Compound & Space group & Case & Theory & Remark & Result & experimental value \\
\hline
MoRuN & P4/nmm & - & TPSS & doubtful: it includes the strain energy of another functional's geometry & formation energy per atom -0.06 eV per atom & - \\
YTiN₂ & P4/mmm & - & PBEsol & - & DOS near EF (about ±0.4 eV) 0.329 states/eV per atom; arithmetic mean of the Voigt and Reuss shear moduli 155.5 GPa; Hill Young's modulus EH 375.4 GPa; maximum phonon frequency at Γ (simulation cell) 612.7 cm^-1; Poisson's ratio (Voigt–Reuss–Hill average) 0.207; polycrystalline longitudinal sound velocity 8.531 km s⁻¹ & - \\
ordered Hf₀.₅Ti₀.₅N & P4/mmm & 1 + 1 superlattice & r2SCAN & - & DOS near EF (about ±0.4 eV) 0.410 states/eV per atom; ħω_p (directional average) 7.904 eV; ħω_p,ab 7.916 eV; c-axis unscreened plasma energy 7.880 eV; (ρλ)_avg over directions 6.336 10⁻¹⁶ Ω m²; basal-plane ρλ 6.362 10⁻¹⁶ Ω m² & - \\
Hf₂TiC₂N & P3m1 & - & PET-OMAD-S (machine-learned potential) & - & C44 189.3 GPa; Poisson's ratio (Voigt–Reuss–Hill average) 0.209; polycrystalline longitudinal sound velocity 6.565 km s⁻¹; polycrystalline shear wave velocity 3.982 km s⁻¹; Debye temperature from elastic constants 584.8 K & - \\
NbSiAs & P4/nmm & -2.4% biaxial strain in the (001) plane & PET-OMat-S (machine-learned potential) & - & strain energy 19.54 meV atom⁻¹; mean in-plane normal stress in the tension-positive convention -8.463 GPa & - \\
3C-SiC & - & +2% uniaxial strain along [110] & HSE06 & - & calculated minimum direct band gap 5.566 eV & unstrained SiC (cubic, F-43m): smallest direct gap 6.0 eV (300 K) \\
PtCuAl₄ & I422 & - & r2SCAN & - & volume 15.2 Å^3/atom & - \\
B2 ZrRu & Pm3̄m & - & AM05 & - & compression modulus 199 GPa & - \\
YTiGa & P4/nmm & - & r2SCAN & - & lowest zone-center optical phonon frequency (negative if imaginary) 101.1 cm^-1 & - \\
LiPd & P-6m2 & - & PBE & - & basal-plane ρλ 9.059 10⁻¹⁶ Ω m²; ρλ along the c-axis 34.18 10⁻¹⁶ Ω m² & - \\
cubic Na₂S & - & - & r2SCAN & - & volume 22.7 Å^3/atom & volume 23.39 Å³/atom (diffraction) \\
VZrTiN₃ & I4mm & on the lattice of HfZrTiN3 & LDA & - & net magnetic moment μ 0.01 Bohr magnetons per atom & - \\
ordered Hf₀.₇₅Zr₀.₂₅C & Pm3̄m & - & PBE & - & DOS near EF (about ±0.4 eV) 0.148 states/eV per atom; alloy formation enthalpy from the Fm3̄m parent compounds ZrC and HfC 1.246 meV atom⁻¹ & - \\
C15 TaV2 & Fd-3m & at 6 GPa & PBEsol & - & electron-phonon coupling constant λ 0.818; electron mean free path λ (300 K) 1.726 nm & - \\
NaAlGe & P4/nmm & - & PET-MAD-S 1.6 (machine-learned potential) & - & volume 20.9 Å^3/atom & volume 21.46 Å³/atom (diffraction) \\
hcp Re & P6₃/mmc & -2.4% biaxial strain in the (0001) plane & AM05 & - & ρλ along the c-axis 4.054 10⁻¹⁶ Ω m²; strain energy 47.50 meV atom⁻¹; mean in-plane normal stress in the tension-positive convention -22.59 GPa & - \\